First-principles data

compound  space group  case  theory  remark  result  experiment
hexagonal AsSeCl  P6<sub>3</sub>mc, hexagonal  -  DFT-LDA  -  mean electron effective mass 0.28 m_e  -
trigonal NiCu<sub>3</sub>In<sub>2</sub>  P-3m1, trigonal  biaxially strained by +2.4% in the (10-10) plane  LDA (VWN)  -  density of states within about 0.2 eV of the Fermi level 0.319 states/eV per atom  -
tetragonal MgZn<sub>2</sub>Se<sub>3</sub>  I-4m2, tetragonal  biaxially strained by -3% in the (001) plane  optPBE-vdW  -  energy relative to the unstrained cell 9.265 meV/atom; mean in-plane stress, positive in tension -2.004 GPa  -
cubic Cu<sub>3</sub>AgBr<sub>4</sub>  P-43m, cubic  -  HSE06 hybrid DFT  -  density 5.066 g/cm³; mean distance to the nearest neighbour 2.522 Å; lattice constant a 5.873 Å; mean distance from Cu to its 4 nearest neighbours 2.497 Å; mean distance from Ag to its 4 nearest neighbours 2.693 Å  -
tetragonal Ga<sub>2</sub>Al<sub>4</sub>P<sub>3</sub>Sb<sub>3</sub>  P-4m2, tetragonal  -  DFT (PBEsol)  -  lowest optical phonon at the zone centre (negative if imaginary) 47.63 cm⁻¹; mean lattice thermal conductivity at 300 K 19.99 W/(m K); lattice thermal conductivity across the c axis at 300 K 23.93 W/(m K); lattice thermal conductivity along the c axis at 300 K 12.09 W/(m K); mean lattice thermal conductivity at 300 K with a single isotope of each element 20.43 W/(m K)  -
monoclinic Ag<sub>2</sub>In<sub>2</sub>Se<sub>3</sub>Te  C2, monoclinic  -  DD-PBE0  -  calculated band gap 0.72 eV  -
orthorhombic Ba<sub>2</sub>Ta<sub>2</sub>O<sub>7</sub>  Imma, orthorhombic  under +2.4% shear between [001] and [010]  vdW-DF2  -  calculated smallest direct gap 3.087 eV  -
Rh2ZnGe  P4/mmm  -  DFT (PBEsol)  -  elastic constant C13 167.0 GPa; elastic constant C33 260.9 GPa; elastic constant C44 59.49 GPa; Poisson's ratio (Hill average) 0.373; longitudinal speed of sound in a polycrystal 5.140 km/s; transverse speed of sound in a polycrystal 2.316 km/s  -
tetragonal YbCo<sub>2</sub>  I4<sub>1</sub>/amd, tetragonal  -  DFT (PBEsol)  doubtful  lattice constant a 4.952 Å; lattice constant c 7.011 Å; mean distance to the nearest neighbour 2.619 Å; mean distance from Yb to its 16 nearest neighbours 2.937 Å  -
trigonal TiMnTe<sub>4</sub>  P-3m1, trigonal  -  HSE03  -  largest spin moment on one atom 3.954 μB  -
wurtzite BeTe  -  -  DFT-LDA  -  volume 21.4 Å³/atom  -
orthorhombic ScGa<sub>2</sub>N<sub>3</sub>  Immm, orthorhombic  -  PET-OMat-S (machine-learned potential)  -  formation energy -0.65 eV/atom  -
tetragonal Au<sub>2</sub>Cu  I4/mmm, tetragonal  -  DFT (PBEsol)  without LO-TO splitting  highest zone-center phonon frequency 201 cm-1  -
monoclinic Pd<sub>2</sub>Ag<sub>3</sub>  C2/m, monoclinic  -  r2SCAN meta-GGA  without LO-TO splitting  highest zone-center phonon frequency 172 cm-1  -
monoclinic Nb<sub>4</sub>VCrC<sub>2</sub>N<sub>4</sub>  Cm, monoclinic  -  r2SCAN+SOC  -  density of states within about 0.4 eV of the Fermi level 0.371 states/eV per atom  -
MgO  Fm-3m  -2% uniaxial strain along [001]  evGW0@r2SCAN  -  calculated band gap 8.28 eV  unstrained MgO (Fm-3m): band gap = 7.8 eV (direct)
trigonal SnHgS<sub>2</sub>  P3m1, trigonal  under uniaxial strain of +1.5% in the [11-20] direction  HSE06 hybrid DFT  without LO-TO splitting  highest zone-center phonon frequency 355 cm-1  -
cubic MgRh<sub>2</sub>Si  Fm-3m, cubic  -  DFT-LDA  -  volume 12.9 Å³/atom  -
trigonal Mn<sub>2</sub>NiPt<sub>9</sub>  P-3m1, trigonal  biaxially strained by +1.6% in the (0001) plane  HSE06 hybrid DFT  -  calculated band gap 0.00 eV  -
monoclinic ScRhAu<sub>4</sub>  C2/m, monoclinic  -  TM  -  density of states within about 0.2 eV of the Fermi level 0.548 states/eV per atom  -
rocksalt PbTe  Fm-3m, cubic  under uniaxial strain of +1.2% in the [111] direction  r2SCAN+rVV10  -  volume 34.4 Å³/atom  unstrained PbTe (Fm-3m): volume = 33.61 Å³/atom (298 K, diffraction)
CoPd7  Fm-3m  -  PET-OMat-S (machine-learned potential)  -  volume 14.9 Å³/atom  -
YScCu2Te4  P2/m  -  r2SCAN+D3(BJ)-ATM  -  volume 26.8 Å³/atom  -
tetragonal Cd<sub>2</sub>SeS  P-4m2, tetragonal  superlattice with a 3 + 3 repeat  PBE0  -  calculated band gap 2.34 eV  -